Compound & Space group & System & Theory & Remark & Result & experiment \\
\hline
MoP & P6$_3$/mmc & - & GGA-PBEsol & doubtful & E$_{form}$ -0.7 eV/atom & - \\
Al$_7$Co$_4$Pt & Pmmm & - & SevenNet-l3i5 (machine-learned potential) & - & Hill shear modulus 64.43 GPa; Young's modulus (Voigt–Reuss–Hill average) 167.6 GPa & - \\
V2Nb4C3 & P-3m1 & - & GGA-PBEsol & doubtful & DOS near E$_F$ (about ±0.2 eV) 0.543 states/eV per atom & - \\
corundum-type In2O3 & R-3c & +2% biaxial strain in the (11-20) plane & PBE+D3(BJ) & - & strain-induced change in total energy 6.977 meV/atom; average in-plane stress (σ$_{xx}$ + σ$_{yy}$)/2 (tensile > 0) 4.108 GPa & - \\
NbO$_4$V & I-4m2 & FM ordering & HSEsol & - & largest atomic spin magnetic moment 1.523 μB & - \\
MoO$_6$W & Pmc2$_1$ & +1.5% (001) biaxial strain, out-of-plane dimension fixed & vdW-DF-C09 & - & theoretical lowest direct band-gap energy E$_{dir}$ 2.423 eV & - \\
CsCu2Br3 & Cmcm & -0.5% uniaxial strain along [010] & PBE+D3(BJ) & - & hole effective mass m$_h$* harmonically averaged over directions 1.913 m₀ & - \\
InGaP2 & P3m1 & - & PBE+D3(BJ) & - & volume 23 Å^3/atom & - \\
S$_2$Sn & I-42d & -4.5% (100) biaxial strain, out-of-plane dimension fixed & DFT-LDA & - & theoretical lowest direct band-gap energy E$_{dir}$ 1.270 eV & unstrained S2Sn (P-3m1): smallest direct gap = 2.88 eV (optical measurement) \\
O$_2$Si & P6$_3$22 & at 8 GPa & GGA-PBE & without LO-TO splitting & highest phonon wavenumber at q = 0 (without LO–TO splitting) 1313 1/cm & O2Si (P42/mnm) at ambient pressure: highest zone-centre phonon = 966.2 cm⁻¹ (Raman) \\
beta-tin Ge & - & - & PET-OMAD-S (machine-learned potential) & - & lowest zone-center optical phonon frequency (negative if imaginary) 75.83 1/cm & - \\
Al$_3$GaN$_4$ & Pm-3m & at 4 GPa & GGA-PBEsol & - & a-axis length 4.077 Å; volumetric mass density 5.065 g/cc; average nearest-neighbor distance 2.038 Å; shortest bond length from Al to its first coordination sphere 2.038 Å; d$_{max}$ from Al to its first coordination shell 2.038 Å; ΔV/V$_0$ -1.521 % & - \\